{"compound": "YScAl2N4", "space_group": "Cmmm", "method": "PET-OMat-S (machine-learned potential)", "cell volume per atom [Å^3/atom]": 11}
{"compound": "IrSn2", "space_group": "Fm-3m", "system": "Al substituting for Sn, 1 in 16", "method": "DFT (PBE)", "remark": "doubtful: it includes the strain energy of another functional's geometry", "energy of substitution [eV]": -0.4}
{"compound": "fcc Pd", "system": "neutral vacancy (Va_Pd), cell size N_atoms = 27", "method": "DFT (PBE)", "remark": "doubtful", "mean density of states in a window of roughly ±0.4 eV centred on EF [states/eV per atom]": 1.560}
{"compound": "B1 MgS", "system": "neutral vacant magnesium site (Va_Mg), cell size N_atoms = 54", "method": "DFT (PBE)", "remark": "doubtful", "total magnetic moment per cell [μ_B]": 0.421, "maximum site-projected spin moment [μ_B]": 0.026}
{"compound": "monoclinic Ge3SSeTe(010) slab", "space_group": "Cm, monoclinic", "system": "slab thickness = 10.0 Å", "method": "MS2", "conduction band minimum below the vacuum level [eV]": 4.3}
{"compound": "Ga2SeS", "space_group": "P63mc", "system": "sheet, 3 layers", "method": "DFT (LDA)", "remark": "doubtful", "conduction band minimum below the vacuum level [eV]": 4.1}
{"compound": "Heusler MnNi2Sb", "space_group": "Fm-3m", "system": "(110) surface, 4.2 Å film", "method": "DFT (PBEsol)", "average nearest-neighbor distance [Å]": 2.487, "film thickness (nucleus to nucleus) [Å]": 2.560, "smallest interatomic separation [Å]": 2.459}
{"compound": "monoclinic PdPtS4", "space_group": "P2/m, monoclinic", "system": "sheet, 1-layer-thick film", "method": "rev-vdW-DF2", "theoretical band gap Eg [eV]": 1.1}
{"compound": "trigonal GeMgN2(11-20) slab", "space_group": "P3m1, trigonal", "system": "slab thickness = 16.0 Å", "method": "DFT (PBEsol)", "theoretical band gap Eg [eV]": 0.6, "experiment": "GeMgN2 (Pna21): band gap 4.28 eV (film, optical transmittance)"}
{"compound": "orthorhombic GeHfO4(100) slab", "space_group": "Cmmm, orthorhombic", "system": "slab thickness = 9.7 Å", "method": "DFT (r2SCAN)", "average nearest-neighbor distance [Å]": 1.899, "film thickness (nucleus to nucleus) [Å]": 9.103, "smallest interatomic separation [Å]": 1.793}
{"compound": "FeAl2F9", "space_group": "P-3m1", "system": "Sn substituting for Al, 16.7% Sn", "method": "rev-vdW-DF2+U", "total magnetic moment per cell [μ_B]": 14, "maximum site-projected spin moment [μ_B]": 4.280}
{"compound": "Mg3ZnO4", "space_group": "P4/mmm", "system": "(110) surface, 8.5 Å film", "method": "DFT (PBE)", "conduction band minimum below the vacuum level [eV]": 2.4}
{"compound": "HfSnO4", "space_group": "Cmmm", "system": "(100) surface, 10.1 Å film", "method": "DFT (r2SCAN)", "E_vac − E_VBM [eV]": 7.5}
{"compound": "tetragonal Al2NiPt(100) slab", "space_group": "I4/mmm, tetragonal", "system": "slab thickness = 4.1 Å", "method": "DFT (r2SCAN)", "mean density of states in a window of roughly ±0.2 eV centred on EF [states/eV per atom]": 0.530}
{"compound": "hexagonal HfN", "space_group": "P63/mmc, hexagonal", "method": "DFT (PBE)", "unit-cell edge length a [Å]": 3.150, "cell parameter along the c axis [Å]": 5.439, "crystal density [g/cm³]": 13.68, "average nearest-neighbor distance [Å]": 2.271, "smallest interatomic separation [Å]": 2.271, "experiment": "HfN (Fm-3m): density 14 g/cm³ (theoretical density)"}
{"compound": "monoclinic ordered Sn0.1Si0.4Ge0.5", "space_group": "Cm, monoclinic", "system": "neutral germanium self-interstitial (Ge_i), 30 atoms per supercell, pure elements as reference", "method": "DFT (PBEsol)", "remark": "doubtful: it includes the strain energy of another functional's geometry", "E_f [eV]": 3.1}